{"compound": "YbBr2 (ytterbium(II) bromide)", "space_group": "Pbcn", "system": "(010) face, 8.1 Å thick film", "method": "GGA-PBEsol", "computed smallest direct gap [eV]": 0.615}
{"compound": "ordered Sr0.75Ca0.25S", "space_group": "P4/mmm", "method": "HISS", "computed smallest direct gap [eV]": 3.889, "hole mass (harmonic mean over directions) [m_e]": 0.542}
{"compound": "Al1 Bi1 O3", "system": "thin (100)-oriented layer, roughly 8 angstroms thick, using the ordered phase's crystallographic axes, outermost bismuth atoms replaced by lanthanum", "method": "HSE06 hybrid DFT", "computed smallest direct gap [eV]": 3.942}
{"compound": "ordered Mg0.5Hg0.5S(010) slab", "space_group": "Pna21", "system": "12.2 Å thick film", "method": "HSE12s", "computed smallest direct gap [eV]": 2.829}
{"compound": "HfS2 (hafnium disulfide)", "space_group": "R-3m", "system": "two-dimensional (2D) nanosheet, layer count 1", "method": "HSEsol", "computed smallest direct gap [eV]": 2.899}
{"compound": "SnTe2 (tin ditelluride)", "space_group": "P-3m1", "system": "(0001) face, 5.7 Å thick film", "method": "HSE06 hybrid DFT", "remark": "doubtful", "computed smallest direct gap [eV]": 0.744}
{"compound": "Bi1 Sb1 Se2 Te1", "space_group": "P21/m", "lab value": "Bi1 Sb1 Se2 Te1 (alloy, R-3m): band gap = 0.26 eV (5 K, onset of infrared transmittance)", "method": "HSE06+D3", "computed smallest direct gap [eV]": 1.041}
{"compound": "Ca1 Cd2 Cs2 S4(010) slab", "space_group": "C2/m", "system": "6.3 Å thick film", "method": "GGA-PBEsol", "remark": "doubtful: the cell's symmetry or starting geometry may have kept it from a lower structure", "computed smallest direct gap [eV]": 0.996}
{"compound": "Bi2 Sb1 Sc1 Te6", "space_group": "Pm", "system": "two-dimensional (2D) nanosheet, layer count 1", "method": "r2SCAN+rVV10", "computed smallest direct gap [eV]": 1.381}
{"compound": "Mg1 N2 Zr1(101) slab", "space_group": "I41/amd", "system": "12.0 Å thick film", "method": "HSE06 hybrid DFT", "computed smallest direct gap [eV]": 2.250}
{"compound": "Al2 As3 In1(010) slab", "space_group": "Pmn21", "system": "12.4 Å thick film", "method": "HSE06 hybrid DFT", "computed smallest direct gap [eV]": 1.967}
{"compound": "LiCN4H2O", "space_group": "P-1", "system": "two-dimensional (2D) nanosheet, thickness of 2 layers", "method": "HSE06+D3", "computed smallest direct gap [eV]": 5.750}